First-principles data

1. Ga5In3N8 in P3m1, trigonal, neutral gallium monovacancy (site 1 of 5), 48-atom cell: PBEsol (remark: doubtful: the moment doesn't fit the electron count, so bands are partly filled on this k-mesh) computed gap between filled and empty levels 0.000 eV
2. Al4P3As in Amm2, Hg substituting for Al (next to 4 P), under -1.2% of biaxial strain in the (001) plane, 1 in 16: LDA lattice constant a 3.838 Å, lattice constant b 7.675 Å, lattice constant c 11.24 Å, mean distance from the doped site to its 4 nearest neighbours 2.510 Å, change in volume per atom 1.111 %
3. CoMoTa2 (110) in Fm-3m, cubic, 4.5 Å film: PBE net magnetic moment 0.00 μB per atom
4. Cd3SSeTe in P3m1, trigonal, neutral selenium interstitial, 24-atom cell, from the pure elements: r2SCAN (remark: doubtful: it includes the strain energy of another functional's geometry) formation energy 1.12 eV
5. NiMn2Si (100) in I-4m2, tetragonal, 5.4 Å film: PBEsol (remark: doubtful) net magnetic moment 1.48 μB per atom
6. V2CB, (110) film, about 8 Å thick ({100} on the underlying cubic axes), with Cr for the outermost V: PBEsol net magnetic moment 0.01 μB per atom
7. palmierite-type Nb2Ba3O8: PBEsol volume 17.2 Å³ per atom [measured: volume = 17.29 Å³/atom (diffraction)]
8. SnSi in I-4m2, tetragonal: PBE density of states within about 0.4 eV of the Fermi level 0.425 states/eV per atom, energy of mixing from Sn and Si in the I41/amd structure 193.3 meV/atom
9. NbW3S2Se6 in P3m1, P substituting for Se (site 1 of 6), 1 in 18: rev-vdW-DF2 substitution energy 1.20 eV
10. Sn2GeSeTe2 (11-20) in P3m1, trigonal, 6.4 Å film: SCAN (remark: doubtful: it includes the strain energy of another functional's geometry) surface energy 0.37 J/m²
11. Ni2AsBi in P-6m2: PET-OMat-S (machine-learned potential) lowest optical phonon at the zone centre (negative if imaginary) 111.5 cm⁻¹
12. Al6Ni (11-20) in R-3m, rhombohedral, 5.6 Å film: EAM (force field) surface energy 1.11 J/m²
13. cobalt (111) in Fm-3m, cubic, 22.1 Å film: PBE density of states at the Fermi level 1.094 states/eV per atom, spin polarisation near the Fermi level -71.29 %, largest spin moment on one atom 1.759 μB
14. AlGa2PAs2 (11-20) in P3m1, trigonal, 6.0 Å film: HSE06@PBE computed smallest direct gap 1.268 eV
15. NbLaBa2O6 in C2/m, monoclinic, chlorine-for-oxygen substitution (5-fold site), 16.7% Cl: PBEsol0 (remark: doubtful: the moment doesn't fit the electron count, so bands are partly filled on this k-mesh) computed widest gap near the Fermi level 3.581 eV, computed gap between filled and empty levels 0.000 eV, net spin moment of the cell 0.629 μB, largest spin moment on one atom 0.453 μB
16. CdMgCl4 in C2/m, monoclinic: PBE+D3(BJ) formation energy -1.60 eV per atom